r2SCAN+rVV10 run on Ag2GeS3 (space group Cmc21, orthorhombic) finished: V/N = 21.9 Å3/atom; vs experiment: volume 22.06 Å³/atom (diffraction)